First-principles data

* zincblende CuBr, under 0.5 GPa pressure: MS0 computed lowest direct bandgap 0.861 eV [experiment: CuBr (F-43m) at ambient pressure: band gap 2.94 eV (298 K)]
* monoclinic TaAgO$_{3}$ [C2/m], ε$_{biax}$ = +1.6% in the (010) plane: DFT (r2SCAN) volume 15 Å³/atom [experiment: unstrained TaAgO3 (R3c): volume 12.10 Å³/atom (diffraction)]
* L12 AlPt$_{3}$, uniaxial strain ∥ [111]: -1.5%: MEAM (force field) (remark: without LO-TO splitting) highest optical phonon frequency at Γ 376 cm⁻¹
* trigonal LuY$_{2}$LaO$_{6}$ [P3m1]: DD-r2SCANH computed band gap 6.4 eV
* trigonal CaRbSbI$_{6}$ [P312], ε$_{biax}$ = +0.75% in the (0001) plane: DFT (r2SCAN) (remark: without LO-TO splitting) highest optical phonon frequency at Γ 182 cm⁻¹
* tetragonal Mg$_{2}$AuBaSi [I4mm], in the unit cell of BaAuIn$_{2}$Si: hybrid DFT (HSE06) density of states within about 0.2 eV of the Fermi energy 0.358 states/eV per atom
* SrNi2As2 [I4/mmm]: hybrid DFT (HSE06) (remark: doubtful: it relaxed to a cell whose proportions differ from the given one's by over 8%) volume 17 Å³/atom
* orthorhombic Al$_{3}$GaN$_{4}$ [Amm2]: DFT (PBEsol) computed band gap 3.1 eV [experiment: Al3GaN4 (alloy, P63mc): band gap 5.2 eV (film, doped, 295 K, photoluminescence)]